First-principles data

[revPBE+D3] NbS2Cl2 [C2/m]: V/N = 20.5 Å^3/atom; vs observed: volume 21.90 Å³/atom (diffraction)
[revPBE+D3] Co2B [I4/mcm]: V/N = 8.4 Å^3/atom; vs observed: volume 8.85 Å³/atom (diffraction)